Simulation summary

Q: What does PBEsol+SOC give for orthorhombic URh2Si2 (Fmmm) (+2.25% (110) biaxial strain, out-of-plane dimension fixed)?
A: The computed band gap is 0.00 eV.

Q: What does SCAN+rVV10 give for tetragonal CoIn3 (P42/mnm) (+1.6% biaxial strain parallel to (100))?
A: The density of electronic states g(E) within roughly 0.4 eV on either side of the Fermi level is 0.435 states/eV per atom.

Task: estimate the DFT (PBEsol) result for HfPdMnGa (F-43m).
Answer: lowest zone-center optical phonon frequency (negative if imaginary) 164.4 cm-1

Q: What does GW (G0W0@HSE06) give for tetragonal CsMnSb (P4/nmm)?
A: The computed band gap is 1.32 eV.

Task: estimate the r2SCAN+SOC result for trigonal V3S2Te4 (P3m1).
Answer: density of electronic states g(E) within roughly 0.2 eV on either side of the Fermi level 0.329 states/eV per atom, largest single-site spin moment (m_max) 1.310 μ_B and highest atom-resolved orbital moment mL in absolute value 0.015 μ_B

Q: What does N12-SX give for cubic TlPbBr3 (Pm-3m) (remark: doubtful: it includes the strain energy of another functional's geometry)?
A: The relative energy vs. the Pnma polymorph is 88.89 meV atom⁻¹.

Q: What does DFT (r2SCAN) give for rhombohedral AgCu8 (R-3)?
A: The relative energy vs. the P-31m polymorph is 0.62 meV atom⁻¹.

In experiments on La5Ge4 (Pnma), the volume is 28.46 Å³/atom (diffraction).
Q: What does PET-OMAD-S (machine-learned potential) give for monoclinic La5Ge4 (C2/m)?
A: The volume per atom is 26.8 Å³/atom.

Q: What does PET-OMat-S (machine-learned potential) give for BePb3S4 (I-42m)?
A: The volume per atom is 29.2 Å³/atom.

Task: estimate the HISS result for orthorhombic Ti6CrNi5 (Cmmm).
Answer: density of electronic states g(E) within roughly 0.4 eV on either side of the Fermi level 0.501 states/eV per atom

Q: What does DFT (PBEsol) give for Ge6SnSSe6 (R3m)?
A: The bulk elastic modulus is 49 GPa.

Task: estimate the DFT (r2SCAN) result for AgCo2Sn4 (R-3m).
Answer: ΔEf 0.07 eV/atom